Relaxed structures from a DFT study of Re on Cu's site in Cu2O (Pn-3m)

They can include metastable forms and reference structures, such as a clean host or a free molecule. Learned potentials proposed many of the starting structures, and made any amorphous part.

A periodic cell (Cu79O40Re, charge -1, atomic moments summing to 2.9 μB), relaxed in r2SCAN with forces of up to 0.11 eV/Å left:
120
Lattice="4.2466 8.4931 8.4931 8.4931 -4.2466 8.4931 4.2466 8.4931 -8.4931" pbc="T T T"
Cu 6.387 6.324 -4.292
Cu 4.231 8.431 -4.256
Cu 6.333 10.655 -4.236
O 5.341 5.289 -3.193
O 5.236 9.576 -3.214
Cu 8.424 6.394 -2.191
Cu 2.173 4.187 -2.101
Cu 6.367 4.227 -2.097
Cu 4.262 6.323 -2.117
Cu 6.305 8.526 -2.148
Cu 8.428 10.706 -2.138
O 7.376 7.448 -1.11
O 3.244 3.18 -0.995
O 7.437 11.767 -1.003
Cu 1.886 1.919 -0.592
Cu 8.463 8.508 -0.075
Cu 6.29 2.101 0.021
Cu 8.495 4.243 0.046
Cu 6.354 6.391 -0.006
Cu 10.632 6.38 -0.031
Cu 4.238 8.461 -0.004
Cu 6.366 10.653 -0.005
Cu 8.6 12.786 0.003
Cu 4.262 4.239 0.086
O 9.528 9.6 0.946
O 5.179 1.022 1.023
O 5.299 9.559 1.018
O 9.78 13.802 0.958
O 5.326 5.345 1.101
O 9.606 5.29 1.074
O 1.241 1.461 1.316
Cu 8.652 14.876 1.998
Cu 2.14 0.076 2.146
Cu 8.519 2.044 2.059
Cu 6.37 4.212 2.099
Cu 10.778 4.23 2.067
Cu 8.487 6.319 2.101
Cu 6.357 8.483 2.077
Cu 10.492 8.54 2.092
Cu 8.502 10.623 2.076
Cu 6.428 12.714 2.113
Cu 10.7 12.682 2.057
Cu 4.22 2.125 2.152
Cu 4.2 6.34 2.156
Cu 12.646 6.491 2.277
O 3.18 -1.122 3.108
O 7.414 3.078 3.096
O 7.388 7.377 3.129
O 11.751 3.06 3.152
O 3.197 3.224 3.229
O 7.462 11.644 3.195
O 11.671 11.58 3.17
O 11.467 7.512 3.258
Cu 8.498 -0.075 4.193
Cu 4.175 0.005 4.167
Cu 10.697 1.994 4.209
Cu 6.291 2.101 4.169
Cu 8.491 4.096 4.175
Cu 6.315 6.38 4.248
Cu 8.425 8.452 4.214
Cu 6.348 10.54 4.154
Cu 10.569 10.561 4.235
Cu 12.712 12.689 4.203
Cu 4.212 4.318 4.303
Cu 10.525 6.31 4.26
Cu 12.613 8.504 4.302
Cu 8.53 12.699 4.256
O 5.161 1.127 5.241
O 5.257 9.488 5.18
O 13.724 13.825 5.235
O 9.608 0.934 5.255
O 9.578 5.1 5.253
O 9.486 9.509 5.289
O 5.238 5.402 5.382
O 13.722 9.534 5.354
Cu 8.44 -2.167 6.303
Cu 6.237 0.043 6.261
Cu 8.516 2.026 6.254
Cu 6.338 4.233 6.28
Cu 8.528 6.193 6.294
Cu 6.352 8.427 6.308
Cu 10.633 4.089 6.365
Cu 12.683 6.372 6.368
Cu 10.558 8.471 6.376
Cu 14.828 8.525 6.418
Cu 8.48 10.596 6.383
Cu 12.67 10.604 6.418
Cu 14.796 12.839 6.35
Cu 4.23 6.517 6.462
O 7.314 -1.021 7.277
O 7.446 3.134 7.256
O 7.493 7.296 7.292
O 11.644 7.435 7.449
O 11.687 3.085 7.485
O 11.643 11.673 7.505
O 15.86 11.853 7.468
Cu 8.414 -0.025 8.365
Cu 6.362 2.14 8.365
Cu 8.522 4.126 8.371
Cu 8.473 8.398 8.388
Cu 10.592 2.016 8.506
Cu 10.579 6.328 8.461
Cu 5.995 7.019 8.541
Cu 12.761 8.475 8.481
Cu 14.883 10.689 8.509
Re 8.566 -3.908 8.613
O 9.492 0.931 9.509
O 9.504 5.227 9.469
O 13.879 9.515 9.511
Cu 8.449 2.023 10.562
Cu 10.536 4.175 10.562
Cu 8.489 6.302 10.557
Cu 12.712 6.363 10.569
Cu 10.531 8.472 10.558
Cu 10.588 -0.002 10.658
O 11.63 7.43 11.607
O 11.559 3.125 11.661
Cu 12.658 4.213 12.646
Cu 10.567 6.381 12.68
Cu 10.52 2.091 12.768

A periodic cell (Cu79O40Re, charge +1, atomic moments summing to 4.9 μB), relaxed in r2SCAN with forces of up to 0.24 eV/Å left:
120
Lattice="4.2466 8.4931 8.4931 8.4931 -4.2466 8.4931 4.2466 8.4931 -8.4931" pbc="T T T"
Cu 6.374 6.364 -4.228
Cu 4.271 8.524 -4.207
Cu 6.394 10.627 -4.219
O 5.267 5.318 -3.209
O 5.331 9.58 -3.146
Cu 6.335 4.248 -2.158
Cu 4.233 6.385 -2.13
Cu 8.467 6.373 -2.14
Cu 6.385 8.5 -2.096
Cu 8.508 10.603 -2.118
O 3.194 3.204 -1.102
O 7.413 11.655 -1.081
O 7.441 7.421 -1.044
Re 0.001 0.001 0.003
Cu 6.373 2.13 0.004
Cu 2.19 2.163 0.023
Cu 4.255 4.247 -0.019
Cu 8.467 4.22 -0.031
Cu 10.699 6.275 0.012
Cu 6.373 6.359 0.003
Cu 8.493 8.492 0.005
Cu 6.363 10.603 0
Cu 10.613 10.616 0
Cu 8.458 12.728 -0.024
O 9.541 5.27 1.035
O 9.509 13.819 1.018
O 5.348 1.076 1.107
O 5.318 5.288 1.057
O 5.307 9.543 1.065
O 9.542 9.566 1.055
O 1.189 1.151 1.186
Cu 10.717 4.255 2.032
Cu 8.487 14.966 2.036
Cu 8.492 2.128 2.15
Cu 6.386 4.243 2.125
Cu 4.242 6.35 2.102
Cu 8.506 6.348 2.108
Cu 6.372 8.483 2.121
Cu 10.59 8.51 2.126
Cu 8.471 10.61 2.123
Cu 10.576 12.77 2.084
Cu 2.219 0.033 2.216
Cu 4.279 2.142 2.155
Cu 12.751 6.413 2.172
O 11.62 11.689 3.141
O 3.244 -1.088 3.248
O 3.186 3.194 3.191
O 7.445 3.199 3.203
O 11.713 3.229 3.2
O 7.449 7.423 3.167
O 11.631 7.444 3.195
O 7.41 11.651 3.203
Cu 10.636 2.16 4.236
Cu 4.268 4.241 4.244
Cu 6.396 6.36 4.225
Cu 8.483 8.492 4.237
Cu 12.714 8.498 4.246
Cu 10.585 10.62 4.22
Cu 8.462 12.736 4.237
Cu 12.684 12.747 4.198
Cu 4.302 -0.008 4.296
Cu 8.519 0.003 4.258
Cu 6.4 2.126 4.273
Cu 8.504 4.255 4.262
Cu 10.589 6.384 4.271
Cu 6.347 10.58 4.257
O 9.571 1.091 5.29
O 5.354 5.293 5.295
O 9.533 5.328 5.333
O 5.274 9.509 5.295
O 9.543 9.548 5.294
O 13.793 9.547 5.301
O 13.744 13.82 5.252
O 5.365 1.055 5.351
Cu 10.626 0.026 6.345
Cu 4.237 6.324 6.321
Cu 8.494 10.617 6.347
Cu 12.708 10.605 6.34
Cu 14.769 12.699 6.282
Cu 6.405 -0.032 6.407
Cu 8.511 2.132 6.371
Cu 6.395 4.23 6.367
Cu 10.61 4.264 6.374
Cu 8.479 6.399 6.396
Cu 12.741 6.392 6.391
Cu 10.602 8.504 6.371
Cu 14.846 8.473 6.356
Cu 8.499 -2.228 6.457
Cu 6.27 8.486 6.466
O 15.804 11.586 7.311
O 7.439 3.175 7.441
O 11.673 3.198 7.427
O 11.668 7.456 7.437
O 11.644 11.674 7.39
O 7.473 -1.082 7.472
O 7.444 7.476 7.469
Cu 8.52 0.012 8.513
Cu 10.616 2.137 8.492
Cu 8.489 4.25 8.488
Cu 12.736 4.247 8.493
Cu 10.613 6.385 8.49
Cu 6.287 6.466 8.487
Cu 8.52 8.528 8.532
Cu 12.729 8.498 8.513
Cu 14.799 10.579 8.475
O 9.545 5.319 9.534
O 9.565 1.084 9.571
O 13.789 9.541 9.597
Cu 10.625 0.021 10.629
Cu 8.472 2.137 10.608
Cu 10.599 4.24 10.589
Cu 8.521 6.364 10.637
Cu 12.748 6.356 10.624
Cu 14.848 8.47 10.643
Cu 10.652 8.496 10.656
O 11.651 3.16 11.64
O 11.714 7.419 11.707
Cu 10.589 2.112 12.712
Cu 12.713 4.214 12.703
Cu 10.61 6.371 12.727

A periodic cell (Cu35O18Re, charge -1, atomic moments summing to 2.9 μB), relaxed in r2SCAN with forces of up to 0.19 eV/Å left:
54
Lattice="0 -4.2466 -8.4931 -8.4931 0 4.2466 -4.2466 8.4931 0" pbc="T T T"
O -3.075 0.962 -7.179
Cu -4.42 2.395 -7.039
Cu -6.275 4.085 -6.413
Cu -4.239 -2.171 -6.277
Cu -2.041 -0.136 -6.171
O -5.388 -1.12 -5.303
O -5.27 2.942 -5.323
O -9.556 3.144 -5.256
O -0.972 -1.21 -5.128
Cu -6.466 -2.203 -4.295
Cu -4.336 4.102 -4.256
Cu -2.197 -2.218 -4.194
Cu -4.348 -0.115 -4.177
Cu -8.502 0.011 -4.192
Cu -6.388 2.018 -4.224
Cu -2.185 2.124 -4.229
Cu -8.542 4.201 -4.177
Cu -10.621 2.055 -4.14
O -7.531 -3.268 -3.254
O -3.349 1.1 -3.252
O -7.442 1.028 -3.082
O -7.544 5.29 -3.099
Cu -10.72 4.15 -2.179
Cu -8.523 -2.244 -2.08
Cu -8.524 2.108 -2.058
Cu -4.299 2.197 -2.132
Cu -6.375 -0.023 -2.019
Cu -2.155 0.417 -1.98
Cu -6.435 4.256 -2.045
Cu -8.6 6.353 -2.025
Cu -3.764 6.489 -1.885
O -5.645 7.22 -1.516
O -9.621 3.189 -1.045
O -5.23 3.322 -1.01
O -5.342 -1.062 -0.91
Re -0.212 -0.13 -0.327
Cu -6.471 6.337 -0.106
Cu -8.414 -0.007 0.043
Cu -2.054 2.055 0.025
Cu -6.293 2.223 0.014
Cu -8.541 4.246 0.019
Cu -4.231 -0.002 0.123
Cu -4.131 4.263 0.144
Cu -10.699 6.309 0.05
O -7.374 1.152 1.035
O -11.8 5.209 1.031
O -7.457 5.296 1.082
O -3.138 1.046 1.178
Cu -8.548 2.114 2.129
Cu -6.428 4.205 2.134
Cu -10.668 4.256 2.126
Cu -6.43 0.01 2.197
Cu -8.47 6.361 2.188
O -9.572 3.245 3.208

A periodic cell (Cu35O18Re, charge -1, atomic moments summing to 2.9 μB), relaxed in r2SCAN with forces of up to 0.19 eV/Å left:
54
Lattice="0 -4.2466 -8.4931 -8.4931 0 4.2466 -4.2466 8.4931 0" pbc="T T T"
Re -0.017 -4.229 -8.482
O -3.172 1.095 -7.407
Cu -4.291 -2.141 -6.364
Cu -4.262 2.236 -6.42
Cu -6.289 4.238 -6.438
Cu -2.196 -0.005 -6.348
O -5.335 -1.055 -5.325
O -1.173 -1.098 -5.304
O -9.51 3.249 -5.31
O -5.287 3.231 -5.207
Cu -6.451 -2.178 -4.377
Cu -8.531 -0.016 -4.304
Cu -4.301 0.021 -4.259
Cu -2.19 -2.123 -4.188
Cu -2.135 2.132 -4.242
Cu -6.383 2.16 -4.218
Cu -10.83 2.401 -4.249
Cu -8.438 4.247 -4.224
Cu -4.208 4.272 -4.16
O -7.478 1.049 -3.252
O -3.269 1.127 -3.217
O -7.434 5.293 -3.096
O -7.313 -3.094 -3.023
Cu -6.427 0.019 -2.163
Cu -2.203 0.083 -2.151
Cu -8.61 -2.158 -2.117
Cu -4.266 -2.103 -2.107
Cu -8.478 2.078 -2.121
Cu -4.283 2.181 -2.125
Cu -10.566 4.185 -2.08
Cu -6.346 4.248 -2.063
Cu -4.168 6.437 -2.107
O -5.459 7.374 -1.199
O -5.342 -1.01 -1.115
O -9.493 3.133 -1.025
O -5.285 3.211 -0.993
Cu -8.559 -0.007 -0.083
Cu -4.326 0.03 0.006
Cu -1.945 1.886 0.012
Cu -6.388 2.113 -0.018
Cu -8.481 4.251 0.028
Cu -10.575 6.393 -0.029
Cu -4.236 4.287 0.051
Cu -6.316 6.45 0.155
O -7.475 1.028 0.963
O -3.256 1.036 1.087
O -7.447 5.332 1.094
O -11.608 5.369 1.077
Cu -10.569 4.275 2.106
Cu -6.389 4.259 2.127
Cu -8.482 6.42 2.144
Cu -6.476 0.034 2.203
Cu -8.498 2.025 2.168
O -9.588 3.169 3.156

A periodic cell (Cu35O18Re, charge +2, net moment 2 μB), relaxed in HSE06 with forces of up to 0.15 eV/Å left:
54
Lattice="0 -4.2466 -8.4931 -8.4931 0 4.2466 -4.2466 8.4931 0" pbc="T T T"
Re -0.05 -4.234 -8.449
O -3.233 1.115 -7.476
Cu -4.225 -2.152 -6.451
Cu -4.249 2.255 -6.455
Cu -6.256 4.247 -6.494
Cu -2.17 0.033 -6.429
O -5.259 -1.058 -5.399
O -1.104 -1.083 -5.424
O -5.249 3.274 -5.307
O -9.559 3.275 -5.234
Cu -6.286 -2.09 -4.281
Cu -2.099 -2.102 -4.272
Cu -4.249 0.028 -4.314
Cu -6.327 2.19 -4.271
Cu -8.459 0.009 -4.249
Cu -10.707 2.261 -4.229
Cu -8.439 4.301 -4.191
Cu -4.177 4.279 -4.192
O -7.295 -3.187 -3.167
O -7.4 1.107 -3.238
O -3.249 1.116 -3.227
O -7.339 5.34 -3.148
Cu -8.466 -2.146 -2.172
Cu -6.395 -0.004 -2.18
Cu -2.211 0.003 -2.206
Cu -4.226 -2.124 -2.136
Cu -8.44 2.113 -2.113
Cu -4.296 2.134 -2.119
Cu -10.497 4.236 -2.057
Cu -6.335 4.238 -2.072
Cu -4.228 6.36 -2.098
O -5.372 -1.108 -1.127
O -5.391 7.423 -1.121
O -9.471 3.144 -1.004
O -5.343 3.132 -0.993
Cu -8.55 -0.051 -0.067
Cu -4.302 -0.057 -0.067
Cu -2.049 1.983 -0.006
Cu -10.609 2.131 0.004
Cu -6.422 2.054 0.04
Cu -4.28 4.234 0.011
Cu -10.616 6.334 -0.008
Cu -6.424 6.377 0.023
Cu -8.468 4.252 0.064
O -3.206 0.974 0.997
O -7.51 0.968 1.068
O -11.601 5.304 1.144
O -7.471 5.359 1.14
Cu -6.372 4.268 2.119
Cu -8.499 1.992 2.217
Cu -10.554 4.204 2.181
Cu -8.526 6.421 2.206
Cu -6.503 0.002 2.257
O -9.511 3.125 3.247

A periodic cell (Cu35O18Re, net moment 4 μB), relaxed in HSE06:
54
Lattice="0 -4.2466 -8.4931 -8.4931 0 4.2466 -4.2466 8.4931 0" pbc="T T T"
Re -0.011 -4.234 -8.488
O -3.218 1.13 -7.444
Cu -4.237 -2.143 -6.408
Cu -6.383 0.015 -6.366
Cu -2.197 0.041 -6.386
Cu -4.275 2.236 -6.404
Cu -6.305 4.236 -6.411
O -5.295 -1.066 -5.371
O -1.173 -1.057 -5.336
O -9.57 3.258 -5.285
O -5.301 3.232 -5.217
Cu -6.352 -2.099 -4.28
Cu -4.281 0.024 -4.293
Cu -2.175 -2.119 -4.231
Cu -8.506 0 -4.247
Cu -2.146 2.135 -4.233
Cu -6.383 2.161 -4.213
Cu -10.72 2.275 -4.239
Cu -8.487 4.278 -4.215
Cu -4.214 4.27 -4.174
O -7.471 1.089 -3.204
O -3.257 1.1 -3.21
O -7.335 -3.088 -3.067
O -7.429 5.312 -3.13
Cu -2.208 0.006 -2.184
Cu -4.242 6.354 -2.152
Cu -8.523 -2.088 -2.085
Cu -4.267 -2.107 -2.115
Cu -6.414 0.026 -2.15
Cu -8.5 2.128 -2.108
Cu -4.279 2.147 -2.116
Cu -6.366 4.254 -2.076
Cu -10.566 4.266 -2.045
O -5.424 7.361 -1.174
O -5.352 -1.034 -1.096
O -9.526 3.17 -1.009
O -5.306 3.195 -1.022
Cu -8.56 -0.01 -0.062
Cu -4.284 -0.004 -0.017
Cu -2.039 1.999 0.005
Cu -6.389 2.113 -0.018
Cu -4.259 4.278 0.018
Cu -10.6 6.384 0.001
Cu -6.408 6.376 0.044
Cu -8.491 4.251 0.062
O -7.471 1.032 0.977
O -3.191 1.015 1.047
O -11.599 5.313 1.103
O -7.468 5.342 1.13
Cu -6.46 0.031 2.17
Cu -8.492 2.034 2.165
Cu -10.567 4.224 2.155
Cu -8.525 6.416 2.17
O -9.537 3.142 3.212

A periodic cell (Cu35O18Re, charge -1, net moment 3 μB), relaxed in HSE06 with forces of up to 0.17 eV/Å left:
54
Lattice="0 -4.2466 -8.4931 -8.4931 0 4.2466 -4.2466 8.4931 0" pbc="T T T"
O -3.012 1.113 -7.508
Cu -6.255 -0.049 -6.377
Cu -2.152 0.02 -6.357
Cu -4.108 2.191 -6.443
Cu -6.25 4.233 -6.373
Cu -4.189 -2.138 -6.336
O -9.427 3.074 -5.488
O -5.211 -1.06 -5.265
O -5.235 3.123 -5.272
O -1.292 -1.058 -5.158
Cu -6.551 -2.293 -4.733
Cu -8.502 -0.035 -4.373
Cu -6.339 2.058 -4.265
Cu -8.501 4.139 -4.326
Cu -4.233 0.047 -4.191
Cu -10.907 2.756 -4.211
Cu -4.266 4.276 -4.211
Re -8.398 -3.948 -4.13
Cu -2.303 -2.181 -4.137
O -7.447 0.987 -3.26
O -3.206 1.175 -3.17
O -7.583 5.197 -3.123
O -7.303 -2.843 -2.879
Cu -8.49 2.065 -2.199
Cu -6.372 0.014 -2.134
Cu -2.162 0.136 -2.087
Cu -4.241 2.235 -2.098
Cu -6.408 4.247 -2.087
Cu -10.579 4.315 -2.056
Cu -8.547 6.362 -2.079
Cu -4.259 6.52 -2.071
Cu -8.608 -2.008 -1.94
O -9.512 3.139 -1.117
O -5.283 -0.987 -1.039
O -5.275 3.288 -1.013
O -5.347 7.585 -1.024
Cu -6.333 2.133 -0.053
Cu -8.43 4.175 -0.05
Cu -8.582 -0.003 -0.013
Cu -4.208 0.047 0.039
Cu -10.598 2.151 -0.021
Cu -2.073 2.157 -0.018
Cu -4.137 4.322 -0.001
Cu -6.302 6.407 0.018
Cu -10.632 6.459 0.012
O -7.41 1.031 0.926
O -7.294 5.196 0.979
O -3.109 1.073 1.095
O -11.761 5.442 1.058
Cu -10.666 4.343 2.038
Cu -8.372 6.244 2.015
Cu -6.328 -0.031 2.053
Cu -8.494 2.092 2.051
O -9.616 3.229 3.033

A periodic cell (Cu35O18Re, charge -2), relaxed in HSE06 with forces of up to 0.25 eV/Å left:
54
Lattice="0 -4.2466 -8.4931 -8.4931 0 4.2466 -4.2466 8.4931 0" pbc="T T T"
Re -0.073 -4.154 -8.364
O -3.175 1.014 -7.395
Cu -4.322 2.162 -6.439
Cu -6.369 4.357 -6.396
Cu -2.142 -0.038 -6.283
Cu -4.496 -1.873 -6.201
O -9.514 3.097 -5.365
O -5.515 3.028 -5.265
O -1.015 -1.006 -5.176
O -5.569 -0.762 -5.234
Cu -6.523 -2.105 -4.381
Cu -4.323 4.093 -4.4
Cu -8.488 4.192 -4.292
Cu -2.108 -2.128 -4.222
Cu -8.647 -0.056 -4.247
Cu -4.286 0.055 -4.189
Cu -6.516 1.988 -4.175
Cu -2.091 1.964 -4.16
Cu -10.615 2.098 -4.241
O -7.428 5.257 -3.214
O -7.319 -3.16 -3.073
O -7.544 0.894 -3.129
O -3.072 0.858 -3.077
Cu -3.852 6.246 -2.377
Cu -8.925 -2.28 -2.23
Cu -10.649 3.968 -2.203
Cu -6.321 4.195 -2.205
Cu -4.141 -2.097 -2.149
Cu -6.351 -0.037 -2.109
Cu -8.538 1.999 -2.066
Cu -4.129 2.025 -2.104
Cu -2.066 0.254 -1.529
O -4.631 7.315 -1.176
O -5.161 -0.984 -1.108
O -5.216 3.181 -1.15
O -9.574 3.056 -0.999
Cu -10.492 6.352 -0.213
Cu -8.468 4.231 -0.109
Cu -6.294 2.181 -0.03
Cu -4.17 4.205 -0.028
Cu -8.399 0.053 0.069
Cu -4.194 0.109 0.081
Cu -2.115 2.051 0.169
Cu -6.342 6.978 0.228
O -11.554 5.145 0.648
O -7.396 5.436 0.758
O -7.349 1.164 1.084
O -3.462 1.274 1.337
Cu -10.603 4.207 1.91
Cu -8.449 6.399 1.949
Cu -6.479 4.434 1.981
Cu -6.316 0.054 2.167
Cu -8.534 2.087 2.214
O -9.71 3.222 3.134

A periodic cell (Cu35O18Re, charge +2), relaxed in HSE06 with forces of up to 0.18 eV/Å left:
54
Lattice="0 -4.2466 -8.4931 -8.4931 0 4.2466 -4.2466 8.4931 0" pbc="T T T"
O -3.244 1.125 -7.484
Cu -4.285 2.259 -6.489
Cu -6.313 4.261 -6.507
Cu -4.269 -2.128 -6.42
Cu -2.192 0.056 -6.419
Cu -6.395 0.028 -6.334
O -1.123 -1.039 -5.393
O -5.322 -1.078 -5.337
O -5.314 3.255 -5.343
O -9.59 3.299 -5.24
Cu -6.403 -2.147 -4.294
Cu -2.114 -2.079 -4.256
Cu -4.271 -0.003 -4.27
Cu -6.361 2.175 -4.277
Cu -4.226 4.253 -4.25
Cu -8.475 0.024 -4.23
Cu -10.745 2.291 -4.239
Cu -8.472 4.317 -4.186
O -7.409 1.101 -3.208
O -3.224 1.078 -3.203
O -7.403 -3.263 -3.146
O -7.353 5.343 -3.147
Cu -8.546 -2.149 -2.154
Cu -6.388 -0.01 -2.172
Cu -4.22 6.342 -2.161
Cu -2.141 0.048 -2.129
Cu -8.446 2.118 -2.089
Cu -4.281 2.122 -2.126
Cu -6.336 4.243 -2.084
Cu -8.468 6.368 -2.123
Cu -10.533 4.214 -2.03
O -5.348 -1.093 -1.118
O -5.314 7.411 -1.077
O -5.331 3.143 -1.018
O -9.473 3.153 -0.977
Cu -8.55 -0.015 -0.052
Cu -4.291 -0.027 -0.059
Re -0.062 0.061 -0.019
Cu -2.051 2.017 -0.008
Cu -10.606 2.12 0.026
Cu -6.417 2.087 0.031
Cu -4.283 4.247 -0.005
Cu -10.617 6.333 -0.04
Cu -8.465 4.262 0.091
Cu -6.401 6.39 0.069
O -3.23 1.039 1.004
O -7.512 1.02 1.063
O -11.628 5.277 1.058
O -7.475 5.378 1.166
Cu -10.58 4.227 2.146
Cu -6.51 0.041 2.242
Cu -8.52 2.022 2.233
Cu -8.542 6.447 2.215
O -9.539 3.179 3.239

A periodic cell (Cu35O18Re, net moment 2 μB), relaxed in HSE06 with forces of up to 0.15 eV/Å left:
54
Lattice="0 -4.2466 -8.4931 -8.4931 0 4.2466 -4.2466 8.4931 0" pbc="T T T"
O -3.145 1.042 -7.429
Cu -4.247 -2.079 -6.406
Cu -4.213 2.163 -6.4
Cu -6.333 4.238 -6.394
Cu -2.137 -0.031 -6.34
O -5.248 -0.915 -5.405
O -5.351 3.12 -5.297
O -9.501 3.189 -5.331
O -1.104 -1.074 -5.236
Cu -6.244 -1.977 -4.293
Cu -8.549 -0.004 -4.299
Cu -4.321 4.227 -4.272
Cu -2.163 -2.129 -4.184
Cu -4.208 0.043 -4.225
Cu -2.141 2.004 -4.175
Cu -6.397 2.054 -4.243
Cu -10.611 2.178 -4.236
Cu -8.463 4.23 -4.246
Re -8.372 -4.077 -4.089
O -7.439 0.966 -3.202
O -7.194 -2.985 -3.068
O -7.459 5.291 -3.133
O -3.167 0.991 -3.04
Cu -8.742 -2.182 -2.23
Cu -10.62 4.088 -2.166
Cu -6.364 -0.039 -2.115
Cu -8.503 1.998 -2.124
Cu -4.239 2.106 -2.052
Cu -6.387 4.236 -2.09
Cu -8.503 6.355 -2.075
Cu -4.226 6.41 -2.081
Cu -2.035 0.019 -1.961
O -9.6 3.008 -1.059
O -5.318 -1.079 -1.029
O -5.311 3.199 -1.04
O -5.215 7.429 -0.892
Cu -8.504 -0.018 0.04
Cu -4.284 -0.007 0.042
Cu -6.375 2.125 0.012
Cu -2.083 2.111 0.009
Cu -8.57 4.132 -0.039
Cu -4.216 4.242 0.007
Cu -6.384 6.338 0.037
Cu -10.667 6.376 -0.002
O -11.785 5.337 1.005
O -7.534 5.26 0.971
O -7.437 1.063 1.074
O -3.216 1.055 1.075
Cu -6.405 4.288 2.039
Cu -10.707 4.293 2.061
Cu -8.514 6.353 2.069
Cu -6.394 0.033 2.191
Cu -8.508 2.106 2.168
O -9.634 3.253 3.104

A periodic cell (Cu35O18Re, net moment 4 μB), relaxed in HSE06 with forces of up to 0.14 eV/Å left:
54
Lattice="0 -4.2466 -8.4931 -8.4931 0 4.2466 -4.2466 8.4931 0" pbc="T T T"
Re -4.253 4.247 -8.474
O -3.172 1.059 -7.45
Cu -4.215 -2.137 -6.389
Cu -2.142 -0.004 -6.371
Cu -4.247 2.207 -6.44
Cu -6.32 4.214 -6.376
O -5.273 -1.055 -5.359
O -1.113 -1.059 -5.279
O -9.571 3.212 -5.284
O -5.322 3.163 -5.233
Cu -6.34 -2.082 -4.278
Cu -4.254 0.033 -4.289
Cu -2.15 -2.134 -4.221
Cu -8.524 -0.003 -4.237
Cu -6.386 2.105 -4.204
Cu -2.136 2.112 -4.234
Cu -10.669 2.179 -4.247
Cu -4.245 4.232 -4.214
Cu -8.496 4.251 -4.223
O -7.453 1.035 -3.173
O -3.222 1.08 -3.187
O -7.443 5.301 -3.154
O -7.32 -3.081 -3.08
Cu -2.156 0.001 -2.158
Cu -4.269 6.331 -2.171
Cu -6.37 -0.003 -2.118
Cu -8.49 2.098 -2.103
Cu -4.273 2.131 -2.119
Cu -10.594 4.227 -2.06
Cu -6.384 4.244 -2.095
Cu -8.494 6.373 -2.104
Cu -8.475 -2.085 -2.045
O -5.302 -1.05 -1.057
O -5.415 7.327 -1.137
O -9.538 3.143 -1.03
O -5.311 3.19 -1.048
Cu -8.514 0 -0.006
Cu -4.242 -0.009 0.012
Cu -6.37 2.116 -0.012
Cu -2.092 2.066 0.011
Cu -4.234 4.236 0.004
Cu -6.407 6.322 0.046
Cu -10.598 6.378 0.002
Cu -8.503 4.198 0.06
O -7.428 1.053 1.02
O -3.161 1.024 1.071
O -11.646 5.304 1.05
O -7.479 5.292 1.121
Cu -10.615 4.243 2.133
Cu -6.377 4.24 2.127
Cu -6.429 0.007 2.167
Cu -8.498 2.026 2.217
Cu -8.524 6.374 2.167
O -9.585 3.18 3.209

A periodic cell (Cu35O18Re), relaxed in HSE06 with forces of up to 0.23 eV/Å left:
54
Lattice="0 -4.2466 -8.4931 -8.4931 0 4.2466 -4.2466 8.4931 0" pbc="T T T"
O -3.203 1.031 -7.422
Cu -4.253 -2.112 -6.409
Cu -4.254 2.143 -6.352
Cu -6.342 4.218 -6.364
Cu -2.17 -0.004 -6.317
O -5.285 -0.989 -5.389
O -9.512 3.086 -5.361
O -1.111 -1.011 -5.202
O -5.378 3.104 -5.222
Cu -6.456 -2.191 -4.569
Cu -8.582 -0.058 -4.312
Cu -8.514 4.187 -4.283
Cu -2.179 -2.098 -4.191
Cu -4.242 0.01 -4.248
Cu -6.438 2.02 -4.205
Cu -10.631 2.116 -4.245
Cu -2.104 2.05 -4.177
Cu -4.316 4.229 -4.241
Re -8.243 -3.999 -3.976
O -7.506 0.923 -3.194
O -7.499 5.283 -3.204
O -3.176 0.997 -3.112
O -7.206 -2.974 -2.931
Cu -8.916 -2.22 -2.221
Cu -10.682 3.852 -2.208
Cu -6.401 4.263 -2.152
Cu -6.382 -0.05 -2.13
Cu -8.495 2.015 -2.093
Cu -4.24 2.118 -2.12
Cu -8.494 6.363 -2.123
Cu -4.158 6.506 -2.086
Cu -2.005 0.085 -2.019
O -5.292 -1.072 -1.069
O -5.306 3.228 -1.118
O -9.498 3.082 -0.981
O -5.047 7.666 -0.905
Cu -8.464 0.025 0.039
Cu -4.245 -0.009 0.001
Cu -2.11 2.104 -0.02
Cu -6.337 2.152 -0.038
Cu -8.442 4.243 -0.027
Cu -4.236 4.25 -0.033
Cu -10.632 6.398 -0.01
Cu -6.206 6.53 0.039
O -7.344 5.379 0.921
O -7.362 1.089 1.047
O -11.771 5.376 0.996
O -3.195 1.041 1.067
Cu -10.694 4.306 2.035
Cu -6.328 4.31 2.021
Cu -8.43 6.348 2.04
Cu -8.468 2.133 2.123
Cu -6.336 0.007 2.16
O -9.654 3.21 3.063
